## ordered Cs1.5Na0.5OsO4 in P-3m1
r²SCAN results
volume: 20.3 Å³/atom

## Sn2InPd8 in C2/m
r²SCAN results
volume: 16.4 Å³/atom

## ReCsO2Cl4 in P21/c
r²SCAN results
volume: 26.4 Å³/atom
experimental value: volume = 24.96 Å³/atom (110 K, diffraction)

## LiPd5Tl2 in I4/mmm
r²SCAN results
volume: 16.4 Å³/atom

## Au3Pd4Cr2 in C2/m
r²SCAN results
volume: 15.7 Å³/atom

## Sc6AuO12 in R-3
r²SCAN results
volume: 11.3 Å³/atom

## SnHfFe2O6 in P1
r2SCAN+U results
volume: 11.7 Å³/atom

## IrCrTaTi in F-43m
r²SCAN results
volume: 14.8 Å³/atom

## BaPt2InSn in P21/m
r²SCAN results
volume: 24.4 Å³/atom

## Bi4AgY2 in P-4m2
r2SCAN+rVV10 results
volume: 28.4 Å³/atom

## Cr3Ta2Ge in P63/mmc
r²SCAN results
volume: 13.9 Å³/atom

## Pb2AsF10H in P-1
r2SCAN+rVV10 results
volume: 13.2 Å³/atom

## Sr5Na2Cl12 in C2/m
r2SCAN+rVV10 results
volume: 28.1 Å³/atom

## NpTl6Cl12 in P-1
r2SCAN+U results
volume: 33.8 Å³/atom

## LiPb2PaS5 in Cmc21
r2SCAN+rVV10 results
volume: 24.3 Å³/atom

## Ti3In2Se6 in P-1
r²SCAN results
volume: 24.3 Å³/atom